{"compound": "Sr2HfZrO6", "space_group": "Pmm2", "system": "at 6 GPa", "method": "PBE0@PBE", "calculated lowest direct bandgap [eV]": 6.458}
{"compound": "scandium aluminate", "space_group": "C2/m, #12", "system": "+1.5% equibiaxial strain in (001)", "experiment": "unstrained ScAlO3 (Pnma): volume = 9.30 Å³/atom (283 K, diffraction)", "method": "PET-OMat-S (machine-learned potential)", "cell volume per atom [A^3/atom]": 11.8}
{"compound": "SnGeSi8C10", "space_group": "Pm, #6", "system": "[001], [010] shear strain component = +5.4%", "method": "GFN1-xTB (tight binding)", "CBM effective mass [mₑ]": 0.54}
{"compound": "BaPbTi2O6", "space_group": "Pmm2, #25", "system": "[001] axis strained uniaxially by -2%", "method": "GGA-PBEsol", "distance from Pb to its farthest first-shell neighbor [Å]": 2.801, "average transverse strain [%]": 0.430}
{"compound": "MgZnO2", "space_group": "P3m1, #156", "system": "+1.5% equibiaxial strain in (0001)", "experiment": "Mg0.5Zn0.5O (alloy): band gap = 4.5 eV (film, metastable solid solution)", "method": "LDA+U", "calculated electronic band gap [eV]": 2.20}
{"compound": "WSSe", "system": "sheet, -0.8% biaxial strain in its plane", "method": "GGA-PBEsol", "remark": "doubtful", "conduction band minimum below the vacuum level [eV]": 3.98}
{"compound": "manganese", "space_group": "Fm-3m, #225", "experiment": "Mn (A12, I-43m): longitudinal speed of sound = 5560 m/s, transverse speed of sound = 3280 m/s; Mn (I-43m): Debye temperature = 420 K (calorimetric, Debye fit near T = 0.3 theta); Mn (cubic): Poisson's ratio = 0.24", "method": "LDA", "single-crystal elastic constant C44 [GPa]": 199.2, "VRH Poisson's ratio": 0.313, "longitudinal wave speed cL in a polycrystal [km s⁻¹]": 7.760, "S-wave velocity of the polycrystalline material [km s⁻¹]": 4.046, "θD^el [K]": 624.0}
{"compound": "ZrTa5C6", "space_group": "P-3m1, #164", "method": "PET-OMAD-S (machine-learned potential)", "Voigt–Reuss–Hill shear modulus [GPa]": 162.0, "polycrystalline Young's modulus (Hill) [GPa]": 409.8, "single-crystal elastic constant C11 [GPa]": 496.4, "single-crystal elastic constant C12 [GPa]": 164.5, "single-crystal elastic constant C13 [GPa]": 211.9, "single-crystal elastic constant C33 [GPa]": 441.6}
{"compound": "cubic PbZrO3", "space_group": "Pm-3m", "method": "GGA-PBE", "calculated electronic band gap [eV]": 2.41}
{"compound": "Al2Co", "space_group": "I4/mmm, #139", "method": "GGA-PBE", "cell volume per atom [A^3/atom]": 12.9}
{"compound": "HgZnS2", "space_group": "P3m1, #156", "method": "r²SCAN+D3(BJ)", "remark": "doubtful: it includes the strain energy of another functional's geometry", "E_f [eV per atom]": -0.62}
{"compound": "SiAs2O7", "space_group": "P6_3/m, #176", "method": "MACE-MPA-0 (machine-learned potential)", "cell volume per atom [A^3/atom]": 13.6}
{"compound": "GaAl2As3", "space_group": "P3m1, #156", "method": "GFN1-xTB (tight binding)", "cell volume per atom [A^3/atom]": 22.4}
{"compound": "nickel subsulfide", "space_group": "R32, #155", "system": "-1.5% equibiaxial strain in (0001)", "experiment": "unstrained Ni3S2 (heazlewoodite, R32): a = 5.73, c = 7.125 Å, density = 5.867 g/cm³ (at STP)", "method": "GGA-PBE", "lattice parameter a [Å]": 5.637, "c-axis lattice parameter [Å]": 7.215, "ρ_calc [g cm⁻³]": 6.026, "⟨dNN⟩ [Å]": 2.224, "shortest center-to-vertex distance in the Ni coordination polyhedron [Å]": 2.224, "distance from Ni to its farthest first-shell neighbor [Å]": 2.518}
{"compound": "CdSiSb2", "space_group": "P4/mmm, #123", "system": "lattice parameters set to ZnSiSb2 values", "method": "GGA-PBEsol", "⟨dNN⟩ [Å]": 2.969, "⟨d⟩ from the Cd site to its 14 NNs [Å]": 3.251}
{"compound": "LiCAF (LiCAF)", "system": "-1% equibiaxial strain in (0001)", "experiment": "unstrained LiCaAlF6 (P-31c): a = 5.007, c = 9.642 Å (diffraction); unstrained LiCaAlF6 (colquiriite, P-31c): density = 2.95 g/cm³ (calculated from X-ray cell)", "method": "GGA-PBE", "lattice parameter a [Å]": 5.022, "c-axis lattice parameter [Å]": 9.850, "ρ_calc [g cm⁻³]": 2.902, "⟨dNN⟩ [Å]": 1.903, "shortest center-to-vertex distance in the F coordination polyhedron [Å]": 1.830, "distance from F to its farthest first-shell neighbor [Å]": 2.015}
{"compound": "Ag2InGaTe4", "space_group": "I-4, #82", "method": "r²SCAN", "bulk modulus [GPa]": 44}
{"compound": "LiAuSn2", "space_group": "P-3m1, #164", "system": "[0001] axis strained uniaxially by -1.5%", "method": "TPSS", "calculated electronic band gap [eV]": 0.00}
{"compound": "Ca3ZnO4", "space_group": "Pmm2", "method": "SevenNet-l3i5 (machine-learned potential)", "E_f [eV per atom]": -2.47}
{"compound": "SrAl2ZrO6", "space_group": "I-42m", "method": "SCAN", "directionally averaged hole effective mass (harmonic mean) [mₑ]": 1.006}
{"compound": "PtSSe", "space_group": "C2/m", "method": "LDA", "remark": "doubtful: the result may owe much to the strain of another method's geometry", "D(E) averaged from about 0.2 eV below to about 0.2 eV above EF [states/eV per atom]": 0.163}
{"compound": "iron platinum", "space_group": "R-3m, #166", "experiment": "FePt (chemically ordered): ordered moment = 2.8 μB (for Fe, neutron diffraction)", "method": "vdW-DF-C09", "D(E) averaged from about 0.2 eV below to about 0.2 eV above EF [states/eV per atom]": 0.795, "mean Fermi velocity ⟨vF⟩ [10⁵ m/s]": 4.288, "spin polarization near the Fermi level [%]": -52.18, "maximum site-projected spin moment [μ_B]": 2.878}
{"compound": "SnSi2", "space_group": "P3m1, #156", "method": "MS2", "calculated electronic band gap [eV]": 0.64}
{"compound": "PtCo2Si3", "space_group": "P4/mmm, #123", "method": "GGA-PBEsol", "wavenumber of the lowest-lying optical phonon at the Brillouin zone centre (negative if imaginary) [cm^-1]": -38.27}